crystal	symmetry	functional	result	lab value
spinel Ni₂CoO₄	Fd-3m	DFT (r2SCAN)	theoretical bandgap energy 0.00 eV	-
BaPbO₂	C2/c	AFQMC on cohesion (with the RPA's size correction)	AFQMC cohesive energy 4.721 eV/atom; proportion of the cohesion energy arising from correlation effects 48 %	-
FeGaAl	I4mm	DFT (r2SCAN)	theoretical bandgap energy 0.00 eV	-
O3-NaCrO₂	R-3m	r2SCAN+U	incompressibility 137 GPa	-
ZrPt₈(211)	I4/mmm	DFT (r2SCAN)	work function 4.99 eV	-
ordered Hg₀.₇₅Zn₀.₂₅Te	I-42m	r2SCANh	volume 33.3 Å^3/atom	-
CuAlTeS	I2₁2₁2₁	DFT (r2SCAN)	modulus of elasticity in shear 30.6 GPa; Young modulus 79.8 GPa	-
Tm₃Mn₃Ga₂Si	P-62m	DFT (r2SCAN)	volume 19.2 Å^3/atom	volume 19.05 Å³/atom (diffraction)
Pt₂In₃(0001)	P-3m1	DFT (r2SCAN)	work function 4.14 eV	-
GdZnAlGe₂(10-11)	P3m1	DFT (PBEsol)	surface energy γ 0.75 J m-2	-
Gd₃YO₆	R-3	DFT (r2SCAN)	heat of formation -3.74 eV/atom	-
CsCl-type TiCo(211)	-	DFT (r2SCAN)	work function 3.67 eV	-